α-germanium(II) selenide in Pnma, free-standing 2D crystal, 2-layer | HSE06@PBE | electron affinity 3.35 eV; vs observed: GeSe (Pnma): electron affinity 4.27 eV (ionisation energy less the band gap)
MgZnSe2 in P3m1, (11-20) surface, 6.1 Å film | HSE06 | electron affinity 3.06 eV
dipalladium silicide in P31m | r2SCAN | DOS within ~0.4 eV of E_F 0.203 states/eV per atom
In₂Al₂P₃As in Cm, neutral P vacancy (next to 1 Al and 3 In), biaxial ε_∥ = +0.5%, (001) plane in the ordered lattice's basis, cell size 48 atoms, μ_i at pure-element values | PBE (remark: doubtful: it includes the strain energy of another functional's geometry) | E_form 2.54 eV
hafnium zirconate in Pc | PBE (remark: doubtful: it includes the strain energy of another functional's geometry) | formation energy per atom -3.48 eV/atom
HfSSe, free-standing 2D crystal | PBEsol | ionisation energy 5.71 eV
PbSnSe2Te in R3m, I substituting for Te, 1 in 7 | optB88-vdW (remark: doubtful: it includes the strain energy of another functional's geometry) | substitution energy E_sub -1.15 eV
diamond cubic elemental silicon, (001) slab, H-terminated 16.3 Å slab | r2SCAN | electron affinity 3.89 eV
caesium lead bromide in I4/mcm, (100) slab, 16.2 Å thick film | PBEsol | electron affinity 3.68 eV
CoNiH₂ in P4/mmm | AM05 | DOS within ~0.4 eV of E_F 0.759 states/eV per atom | spin polarisation near the Fermi level -56.77 % | largest atomic spin magnetic moment 1.002 μB
delta′-NbN in P63/mmc, neutral N vacancy, 36-atom cell, Nb-rich | r2SCAN | E_form 0.57 eV
cubic disilver oxide in Pn3̄m | PBEsol | volume 17.3 Å³ per atom; vs observed: volume 17.50 Å³/atom (diffraction)
W₂S₃Te in P3m1, neutral S vacancy (site 3 of 3), calculated in a cell of 24 atoms | PBE+D3(BJ) (remark: doubtful) | total magnetic moment per cell 0.110 μB | largest atomic spin magnetic moment 0.027 μB
titanium orthosilicate in P2 | PBEsol | formation energy per atom -2.95 eV/atom
GeSiO₄ in I4̄, neutral O vacancy, calculated in a cell of 30 atoms | PBE | computed widest band gap in the vicinity of the Fermi level 4.255 eV | computed energy separation between the highest filled and lowest empty states 4.255 eV
Mg₂SeTe in Pmn2₁ | r2SCAN | computed widest band gap in the vicinity of the Fermi level 2.601 eV | computed energy separation between the highest filled and lowest empty states 2.601 eV
Mg₄ZnO₅ in I4/m, neutral O vacancy (next to 4 Mg and 2 Zn), calculated in a cell of 40 atoms | PBEsol | mean radial displacement of the defect's first coordination shell (positive outward) -0.029 Å | greatest distance moved by any host atom 0.216 Å
InGa₂As₃ in Imm2, (100) slab, 8.1 Å thick film | PBEsol | ionisation energy 4.93 eV
trinickel disulphide, thin (101̄1)-oriented layer, ≈8 Å thick, Ni → V substitution at the outermost Ni sites | PBEsol | DOS within ~0.2 eV of E_F 0.846 states/eV per atom | spin polarisation near the Fermi level 48.41 % | largest atomic spin magnetic moment 2.027 μB
yttrium orthoniobate in P2₁ | PBE0@PBE | computed smallest valence-to-conduction band gap at the same k-point 5.786 eV; vs observed: YNbO4 (C2/c): band gap 4.4 eV (transmittance)
wurtzite magnesium telluride, Te-site As, on 1 of 18 sublattice sites | LDA (remark: doubtful: the moment doesn't fit the electron count, so bands are partly filled on this k-mesh) | computed widest band gap in the vicinity of the Fermi level 2.203 eV | computed energy separation between the highest filled and lowest empty states 0.000 eV; vs observed: undoped MgTe (β, wurtzite, P63mc): band gap 3.49 eV (direct)
K₂NiAs₂ in Cmcm, (100) slab, 6.4 Å thick film | LDA | ionisation energy 2.04 eV
PdAu in P2/m, (001) slab, 18.4 Å thick film | PBE | vacuum work function 5.33 eV
hcp Y in P63/mmc, (10-11) surface, 8.2 Å film | r2SCAN (remark: doubtful: it includes the strain energy of another functional's geometry) | surface energy per unit area 1.08 J/m²